- TiTaAlC in P$\bar{3}$m1, (0001)-plane biaxial strain: +1.5%: DFT-r2SCAN DOS near E$_{F}$ (about ±0.2 eV) 0.271 states/eV per atom
- ordered In$_{0.25}$Ga$_{0.75}$S in P3m1: SevenNet-0+D3(BJ) (machine-learned potential) average volume per atom 23 Å^3/atom
- WTiCN in P2/m: DFT-PBE (remark: doubtful: it includes the strain energy of another functional's geometry) enthalpy of formation -0.6 eV per atom
- TaNbMn4 in F-43m: SevenNet-0 (machine-learned potential) enthalpy of formation -0.2 eV per atom
- CaPbHf$_{2}$O$_{6}$ in Amm2: DFT-PBE CBM effective mass 0.72 m_e
- Pt2Co2SiGe3 in Pm: DFT-PBEsol average volume per atom 14 Å^3/atom
- ordered Ta$_{0.5}$Nb$_{0.5}$Co$_{3}$ in P$\bar{6}$m2, uniaxial [1$\bar{1}$00] strain of +1.2%: DFT-PBEsol mean transverse normal strain -0.317 %
- TiWO$_{4}$ in I$\bar{4}$m2, (001)-plane biaxial strain: -2.25%: DFT-r2SCAN cell parameter a 3.813 Å, unit-cell parameter c 8.696 Å, density ρ 7.765 g cm⁻³, mean distance to the closest neighbouring atom 1.909 Å, minimum first-shell distance around O 1.907 Å, distance from oxygen to the furthest atom in its first coordination sphere 2.125 Å
- MgScSe2I in I-4m2: PET-MAD-S 1.6+D3(BJ) (machine-learned potential) bulk modulus B 45 GPa
- hcp silver in P6$_{3}$/mmc, hexagonal close-packed starting structure: revTPSS DOS near E$_{F}$ (about ±0.2 eV) 0.289 states/eV per atom, ⟨v$_{F}$⟩ 12.87 10⁵ m/s
- paraelectric LiNbO3 in R-3c, at 3 GPa: GLLB-SC calculated electronic band gap 5.0 eV; vs experimental value: LiNbO3 (R3c) at ambient pressure: optical gap = 3.78 eV (single crystal, indirect, non-reduced crystal, optical absorption)
- CoNi$_{3}$O$_{6}$ in Pm: PBE+U largest local magnetic moment (spin contribution) 2.140 μ_B
- Ga3AlP2Sb2 in Amm2: PET-MAD-S 1.6 (machine-learned potential) average volume per atom 24 Å^3/atom
- MgZnSn$_{2}$O$_{6}$ in R3: DFT-PBEsol θ$_{D}$ from elastic constants 478.6 K
- sodium bismuth titanate in C2/m: DFT-PBE E − E(R3) 9.78 meV atom⁻¹
- cotunnite (PbCl2) in Pnma: DFT-PBEsol cell parameter a 7.546 Å, cell parameter along the b axis 4.486 Å, unit-cell parameter c 9.075 Å, density ρ 6.013 g cm⁻³, mean distance to the closest neighbouring atom 2.848 Å, minimum first-shell distance around Cl 2.830 Å; vs experimental value: a = 7.608, b = 4.525, c = 9.03 Å (on the paper's own axes), density = 5.85 g/cm³ (specific gravity)